{"compound": "CsCuThTe3", "space_group": "Cmcm", "method": "HSE06", "computed minimum vertical gap between the valence and conduction bands [eV]": 1.84, "computed band gap including spin-orbit coupling [eV]": 1.60}
{"compound": "hcp Ir", "space_group": "P6_3/mmc", "method": "PBEsol", "cell volume per atom [Å³ per atom]": 14.1, "experiment": "Ir (Fm-3m): volume = 14.15 Å³/atom (diffraction)"}
{"compound": "Ba3Ge2Se2", "space_group": "P2/c", "method": "HSE06", "computed minimum vertical gap between the valence and conduction bands [eV]": 0.88, "computed band gap including spin-orbit coupling [eV]": 0.83}
{"compound": "TiMoCoSi2", "space_group": "Imm2", "method": "r²SCAN", "remark": "the magnetic order is undecided", "net spin moment [μB/atom]": 0.00}
{"compound": "TaPt5Si", "space_group": "P4/mmm", "method": "r²SCAN", "shear modulus G [GPa]": 73, "E [GPa]": 200}
{"compound": "ScCoGa", "space_group": "Pnma", "method": "PBEsol", "net spin moment [μB/atom]": 0.00}
{"compound": "Gd2IrO6", "space_group": "P2_12_12_1", "method": "r²SCAN", "ΔEf [eV per atom]": -2.46}
{"compound": "SrSc2Sn2Se", "space_group": "Pmmn", "method": "r²SCAN+rVV10", "crystallographic density Dx [g/cm^3]": 5.36, "energy relative to the most stable decomposition products [meV/atom]": 77, "atomization energy per atom [eV per atom]": 4.55, "DOS at the Fermi level [per eV per atom]": 0.45}